DFT results

Calculations on spinel MgV2O4 (Fd-3m) (+1.6% uniaxial strain along [001], other dimensions held) with PBEsol (remark: not the ground state) yield a density of states within about 0.4 eV of the Fermi level of 0.648 states/eV per atom, a spin polarisation near the Fermi level of 76.41 %, a largest spin moment on one atom of 1.536 μB, an energy relative to the unstrained cell of 1.853 meV/atom and a uniaxial stress, positive in tension of 3.386 GPa. As measured, MgV2O4 (Fd-3m) has an ordered moment of 0.47 μB (for V, the component along c, at a low temperature, by neutron diffraction, on a single crystal).

With PBEsol, we obtain for BaAg2TiF8 (P2/m) ((100) plane strained biaxially by +0.75%) a volume of 16 Å³ per atom.

Calculations on MnAl5 (P-62m) (biaxially strained by +1.5% in the (0001) plane, cell otherwise fixed) with r2SCAN yield a mean distance to the nearest neighbour of 2.644 Å, a shortest distance from Mn to its first shell of neighbours of 2.690 Å and a longest distance from Mn to its first shell of neighbours of 2.729 Å.

Calculations on CrNi5 (Cmmm) with PBEsol+DMFT yield a largest lasting moment of a d shell in the paramagnet of 2.303 μB and a largest instantaneous moment of a d shell of 2.971 μB.

Calculations on Ta5W (C2/m) with HSE06 yield a volume of 18 Å³ per atom.

Calculations on Hf4W (I4/m) with HSEsol yield a density of states within about 0.2 eV of the Fermi level of 0.894 states/eV per atom.

Calculations on WP4 (C2/c) with PBEsol yield a calculated band gap of 0.0 eV.

With r2SCAN, we obtain for ordered CdS0.2Se0.8 (R3m) a hole mass (harmonic mean over directions) of 0.267 m_e.

Calculations on Sr2SI2 (P-3m1) with r2SCAN+D3(BJ) (remark: without LO-TO splitting) yield a highest zone-center phonon frequency of 222 cm⁻¹.

With PBEsol, we obtain for Zr2ZnIn (Cmmm) a bulk modulus of 107 GPa.

With PET-OMAD-S (machine-learned potential), we obtain for AgGaS2 (Cc) a shear modulus (Hill average) of 20.49 GPa, a Young's modulus (Hill average) of 55.91 GPa, a Poisson's ratio (Hill average) of 0.364, a longitudinal speed of sound in a polycrystal of 4.474 km/s, a transverse speed of sound in a polycrystal of 2.069 km/s and an elastic Debye temperature of 251.7 K. As measured, AgGaS2 (I-42d) has a shear modulus of 19 GPa, a Young's modulus of 52 GPa, a Poisson's ratio of 0.37 and a Debye temperature of 255 K.

Calculations on NaAgZnSnS4 (I-4) with B3LYP yield a volume of 25 Å³ per atom.